When COS (R3m, No. 160) is calculated with r2SCAN+D4, the density ρ is 1.58 g/cm3 and the energy above the lowest-energy combination of other phases is 158 meV per atom.
We ran DFT-r2SCAN on Bi3ThO4F5 (P4/n, No. 85) and found that its formation energy per atom is -2.64 eV atom⁻¹.
We ran DFT-r2SCAN on H5As3O10 (P1, No. 1) and found that its mean atomic volume is 12.4 Å^3/atom. In the lab, H5As3O10 (P-1) shows a volume of 10.29 Å³/atom (diffraction).
We ran r2SCAN+rVV10 on TlCdF3 (Pnma, No. 62) and found that its net spin moment is 0.00 μB/atom.
We ran DFT-HSE06 on spinel CoFe2O4 (Fd-3m) and found that its formation energy per atom is -1.71 eV atom⁻¹. In experiments on CoFe2O4 (Fd-3m), the formation enthalpy is -1089 kJ/mol (298 K, Kubaschewski's thermochemical tables).
When Ca3Cd4Si2 (Imm2, No. 44) is calculated with DFT-r2SCAN, the density ρ is 4.91 g/cm3, the energy above the lowest-energy combination of other phases is 70 meV per atom, the cohesive energy of the solid is 2.55 eV atom⁻¹ and the total density of states (TDOS) at EF is 0.42 per eV per atom.
We ran DFT-PBE on KMnF4 (R-3, No. 148) and found that its mean atomic volume is 16.4 Å^3/atom. When KMnF4 (P21/c) is measured, the volume is 14.15 Å³/atom (293 K, diffraction).
When KMnCl3 (Pnma, No. 62) is calculated with r2SCAN+U, the max. AM spin splitting is 0.02 eV, the average AM spin splitting is 0.002 eV and the energy gain of the most stable altermagnetic configuration over the lowest non-altermagnetic one is 0.0 meV per magnetic atom.
We ran PBEsol+DMFT at 600 K, paramagnetic on HgV4O8 (I4/m, No. 87) (double counting: following, kelvin: 600) and found that its band gap of the paramagnetic state from DMFT is 0.0 eV, its DMFT mass enhancement is 2.4, its γ_DMFT per f.u. is 142.4 mJ/(mol K²), its largest long-lived local moment of the paramagnet along a single axis from dynamical mean-field theory is 0.8 μB and its maximum DMFT instantaneous local moment √⟨m_z²⟩ is 1.65 μB.
We ran DFT-r2SCAN on Tl2MgF4 (I4/mmm) and found that its density ρ is 7.40 g/cm3, its energy above the lowest-energy combination of other phases is -9 meV per atom and its cohesive energy of the solid is 4.08 eV atom⁻¹.
When KNi3CoO8 (R-3m) (no spin) is calculated with DFT-r2SCAN, the mean atomic volume is 13.3 Å^3/atom.
We ran r2SCAN+rVV10 on AgTi3Te6 (P-31m) (remark: the magnetic order is undecided) and found that its net spin moment is 0.00 μB/atom.
We ran DFT-r2SCAN on ScThS3 (Cmcm) and found that its density ρ is 5.77 g/cm3, its energy above the lowest-energy combination of other phases is 17 meV per atom, its cohesive energy of the solid is 6.01 eV atom⁻¹ and its total density of states (TDOS) at EF is 0.29 per eV per atom.
We ran DFT-r2SCAN on Ca2LuRuO6 (Pna21) and found that its density ρ is 6.03 g/cm3, its energy above the lowest-energy combination of other phases is 25 meV per atom and its cohesive energy of the solid is 5.90 eV atom⁻¹.
We ran r2SCAN+rVV10 on Cs2Sn2Se5 (I-42m) and found that its net spin moment is 0.00 μB/atom.
We ran r2SCAN+rVV10 on InSeF (P3m1, No. 156) and found that its mean atomic volume is 20.4 Å^3/atom.
We ran r2SCAN+U on LiAgCo2O4 (P63/mmc, No. 194) and found that its electronic contribution to the dielectric constant is 6.89, its lowest Γ-point optical vibrational wavenumber is 27 cm^-1 and its highest phonon frequency at Γ with the non-analytical term correction is 710 cm^-1.
When AgSi2AsS6 (C2/c, No. 15) is calculated with DFT-HSE06, the calculated min. direct gap is 1.68 eV.
When La2(SO4)3 (C222, No. 21) is calculated with DFT-r2SCAN, the mean atomic volume is 16.7 Å^3/atom.
When PbIBr (I4/m, No. 87) is calculated with r2SCAN+rVV10, the formation energy per atom is -0.84 eV atom⁻¹.
When La2Ir7 (R-3m, No. 166) is calculated with DFT-r2SCAN, the G-modulus is 67 GPa and the elastic modulus (E) is 183 GPa.
When Na2PdH2 (I4/mmm) is calculated with r2SCANh, the net spin moment is 0.00 μB/atom.
We ran DFT-r2SCAN on Ca2RuTcO6 (P21/c, No. 14) and found that its net spin moment is 0.00 μB/atom.
We ran r2SCAN+rVV10 on CO (P213, No. 198) and found that its net spin moment is 0.00 μB/atom.
We ran r2SCAN+rVV10 on NaLuTe2 (I41/amd) and found that its calculated bandgap is 1.43 eV.
We ran GW (G0W0 from HSE06) on Rb2O2 (Immm, No. 71) (start: HSE06) and found that its calculated bandgap is 5.04 eV.
We ran an independent-particle absorption spectrum (r2SCAN, shifted to HSE06's gap) on Na2Li3B5O10 (P21/c) (gap: HSE06, wavelength: 589, thickness: 500) and found that its calculated optical absorption edge minus bandgap is 0.26 eV, its real part of the complex refractive index at 589 nm is 1.57 and its refractive-index anisotropy at 589 nm is 0.111.
We ran DFT-r2SCAN on LuMoF6 (P4/m, No. 83) and found that its density ρ is 4.43 g/cm3, its energy above the lowest-energy combination of other phases is 52 meV per atom and its cohesive energy of the solid is 5.35 eV atom⁻¹.
We ran r2SCAN linear response on RbLiMnTe2 (I-4m2) and found that its energy width of the spin-wave dispersion from a linear-response (LR) calculation is 33 meV, its paramagnetic Curie temperature θp from linear-response theory is -285 K and its spin-wave velocity vsw from linear-response theory is 15.3 km s⁻¹.
We ran r2SCAN+U on CrF3 (P42/mnm, No. 136) and found that its maximum local magnetic moment is 2.40 μB, its Js is 0.00 T and its E(lowest non-FM order) − E(FM) is -13 meV per magnetic atom. As measured, CrF3 (R-3c) has an ordered moment of 3 μB (for Cr, 4.2 K).
We ran DFT-r2SCAN on ZrMn6Ge5Si (P-6m2, No. 187) and found that its mean atomic volume is 13.9 Å^3/atom.
We ran DFT-r2SCAN on Be2VN3 (Cmc21, No. 36) and found that its density ρ is 3.55 g/cm3, its energy above the lowest-energy combination of other phases is 44 meV per atom and its cohesive energy of the solid is 5.53 eV atom⁻¹.